At the MACE-MPA-0 (machine-learned potential) level, NiPtPdSi3 [P4mm, tetragonal] (at 20 GPa) (remark: doubtful: it relaxed to a cell whose proportions differ from the given one's by over 8%) shows a volume of 12 Å³ per atom.
According to GGA-PBEsol, Ca6TaSO7 [F-43m, cubic] has a volume of 15 Å³ per atom.
At the GGA-PBEsol level, Ni3Au2Zn3 [P-4m2, tetragonal] (+1.5% uniaxial strain along [001]) shows a volume of 13 Å³ per atom.
According to rVV10, C12H12N2S2 [P-1, triclinic] has a volume of 10 Å³ per atom.
At the r²SCAN level, LaPtSbO6 [P-31c] shows a volume of 14 Å³ per atom.
At the MACE-MPA-0 (machine-learned potential) level, Sn4Pb2STe5 [P3m1, trigonal] (+3% uniaxial strain along [11-20]) shows a volume of 33 Å³ per atom.
At the r²SCAN level, CaTiSe3 [Pm-3m, cubic] shows a volume of 25 Å³ per atom.
According to Stillinger-Weber (force field), Cd6ZnS2Se5 [R3m, rhombohedral] has a volume of 26 Å³ per atom.
According to MACE-MPA-0 (machine-learned potential), MgLi4P2 [P42/mnm, tetragonal] has a volume of 16 Å³ per atom.
According to r²SCAN, ZnN6 [C2, monoclinic] (+1.6% biaxial strain in the (010) plane) has a volume of 14 Å³ per atom.
According to SevenNet-l3i5 (machine-learned potential), Mn4GaGe3 [R3, rhombohedral] has a volume of 14 Å³ per atom.
At the r²SCAN level, tricalcium silicate [I4/mcm, tetragonal] shows a volume of 12 Å³ per atom. Measurements on Ca3SiO5 (Cm) find a volume of 13.36 Å³/atom (diffraction).
At the BEEF-vdW level, BeZn3TeS3 [Amm2, orthorhombic] shows a volume of 21 Å³ per atom.
At the r²SCAN level, Mg6WO8 [Fm-3m] shows a volume of 10 Å³ per atom.
At the rev-vdW-DF2 level, ZrPtSe3Te [Cm, monoclinic] (at 1 GPa) shows a volume of 24 Å³ per atom.
According to GGA-PBEsol, Co3Ga2SnGe [C2/c, monoclinic] (no spin) has a volume of 14 Å³ per atom.